formula & symmetry & system & experiment & method & remark & result \\
\hline
ScZn2Ge & P4/mmm & neutral Zn-on-Sc antisite, 32-atom cell & - & r2SCAN & - & average outward relaxation of the first-neighbor shell around the defect -0.059 Å; maximum displacement of a host atom from its unrelaxed position 0.088 Å \\
Al2CaGa & - & slab cut parallel to the (001) plane, thickness t ≈ 11 Å (ordered-cell indices), In substitution at the outermost Al sites & - & PBEsol & - & mean nearest-neighbor separation 2.707 Å; thickness excluding van der Waals radii 10.72 Å; substituent–host nearest-neighbor distance in the film 2.778 Å \\
(100) tetragonal disilicon carbide surface & I-4m2 & 4.9 Å thick layer & - & PBEsol & - & electronic DOS in a window of about ±0.2 eV centered on the Fermi energy 0.319 states/eV per atom \\
(010) orthorhombic Cu5Pd6Ta surface & Cmmm & 5.9 Å thick layer & - & HSE06 & - & electronic DOS in a window of about ±0.2 eV centered on the Fermi energy 0.229 states/eV per atom \\
(110) monoclinic Co2Hf3Si4 surface & C2/m & 10.7 Å thick layer & - & HSE06 & doubtful: it includes the strain energy of another functional's geometry & γ_surf 2.11 J/m^2 \\
Ti4SnSiN2 & P-6m2 & C substituting for N, 1 in 8 & - & LDA & - & electronic DOS in a window of about ±0.4 eV centered on the Fermi energy 0.559 states/eV per atom \\
(110) tetragonal As4W5 surface & I4/m & 13.6 Å thick layer & - & HSE06 & - & electronic DOS in a window of about ±0.2 eV centered on the Fermi energy 0.396 states/eV per atom \\
rhombohedral Al3O7P & R3m & neutral O monovacancy (V_O) (2-fold site), 33 atoms per supercell & - & r2SCANh & - & calculated largest spacing between adjacent energy levels near the Fermi level 6.156 eV; calculated energy separation between the highest filled and lowest empty states 6.156 eV \\
(100) orthorhombic mercuric selenide surface & Pmn2_1 & 15.8 Å thick layer & HgSe (F-43m): ionisation energy 5.8 eV (photoelectric threshold) & HSE06 & - & E_vac − E_VBM 5.49 eV \\
InGa3P3Sb & Cm & - & - & r2SCAN & - & atomic volume 23.6 A^3/atom \\
(11-20) trigonal CHfInNb surface & P-3m1 & 6.4 Å thick layer & - & PBEsol & - & electronic DOS in a window of about ±0.2 eV centered on the Fermi energy 0.670 states/eV per atom \\
monoclinic Au4Pd3Y & C2/m & neutral native Y interstitial (Y_i), 32 atoms per supercell & - & rMS-RPBEl & doubtful: a label or description may not fit the structure that was computed & electronic DOS in a window of about ±0.4 eV centered on the Fermi energy 0.406 states/eV per atom \\
tetragonal AgAlGa5Sr & P4mm & - & - & PBEsol & doubtful: the cell and its end members may not have kept one structure & alloy formation enthalpy from the P4/mmm parent compounds SrAgAl6 and SrAgGa6 14.83 meV atom⁻¹ \\
cubic AsBa4 & Pm-3m & - & - & rev-vdW-DF2 & - & bulk modulus B_0 17 GPa \\
monoclinic Ga2InO6Sc & Cm & - & - & HSE06 & - & lattice parameter a 12.73 Å; b 3.196 Å; lattice parameter c 6.059 Å \\
IrCo2Al4 & Cmmm & - & - & HSE06 & - & bulk modulus B_0 179 GPa \\
Pt3NiAl5 & P3m1 & Fe substituting for Al (site 4 of 5), 1 in 20 & - & PBEsol & - & energy of substitution 2.16 eV \\
cubic potassium hydride & Fm-3m & neutral native K interstitial (K_i), 32 atoms per supercell & - & mBJ & - & total spin moment m_s of the cell 1 μB; highest spin moment of any atom 0.028 μB \\
HfPdSi & P31m & neutral Si vacancy (next to 3 Hf and 6 Pd), 27-atom cell & - & PBEsol & doubtful: the average over energy may be far from the value at the Fermi level itself, and can even change the other way & electronic DOS in a window of about ±0.4 eV centered on the Fermi energy 0.413 states/eV per atom \\
orthorhombic Mo6VW5 & Immm & neutral vanadium-on-Mo antisite (next to 1 V and 7 W), 24-atom supercell, elemental reference states & - & r2SCAN+SOC & doubtful: it includes the strain energy of another functional's geometry & formation energy E_f -0.26 eV \\
Co6ZrSi4 & P-6m2 & neutral Si vacancy (9-fold site), 33-atom cell & - & r2SCAN & - & electronic DOS in a window of about ±0.4 eV centered on the Fermi energy 0.728 states/eV per atom \\
TiIrCoGe & I-4m2 & (100) surface, 3.8 Å film & - & vdW-DF-cx & - & calculated energy band gap 0.00 eV \\
SnSe & I4/m & (110) surface, 12.1 Å film & SnSe (orthorhombic (GeS-type, Pnma)): ionisation energy 4.92 eV ((100) face, XPS secondary cut-off) & r2SCAN & - & E_vac − E_VBM 5.40 eV \\
(010) orthorhombic KNa2P surface & Pmmn & 9.6 Å thick layer & - & HSE06 & - & γ_surf 0.32 J/m^2 \\
orthorhombic Au4Mg4Sr3 & Immm & neutral Mg-on-Au antisite (Mg_Au) (8-fold site), 33-atom supercell, elemental reference states & - & PET-OMat-S (machine-learned potential) & - & formation energy E_f 1.83 eV \\
tetragonal HfMo4Ta5 & P4/mmm & - & - & PBEsol & - & lowest zone-center optical phonon frequency (negative if imaginary) 36.36 cm⁻¹ \\
trigonal Mo2N4RuTi & P-3m1 & - & - & HSE06 & - & electronic DOS in a window of about ±0.4 eV centered on the Fermi energy 0.427 states/eV per atom \\
hexagonal Au2BaSn & P6_3/mmc & - & - & HISS & - & electronic DOS in a window of about ±0.4 eV centered on the Fermi energy 0.350 states/eV per atom \\
orthorhombic Se4SnZr & Cmc2_1 & 2D sheet, 2 monolayers & - & GW (G₀W₀@r2SCAN) & - & calculated minimum vertical band gap 1.620 eV \\
gamma-gallium(II) selenide & R3m & Ir on the Ga site (Ir_Ga) (site 2 of 2), substituted fraction x = 1/14 & undoped GaSe (R3m): band gap 2.0 eV & HISS & - & calculated largest spacing between adjacent energy levels near the Fermi level 1.580 eV; calculated energy separation between the highest filled and lowest empty states 1.580 eV; total spin moment m_s of the cell 2 μB; highest spin moment of any atom 1.045 μB \\
MgPd2Ga & P4/mmm & neutral H interstitial, 32-atom cell, from the pure elements & - & optB86b-vdW & doubtful: it includes the strain energy of another functional's geometry & formation energy E_f 0.69 eV \\
Cl2Co2O4Sr3 & - & slab cut parallel to the (101) plane, slab thickness of about 8 Å & - & PBEsol & - & WF 4.00 eV \\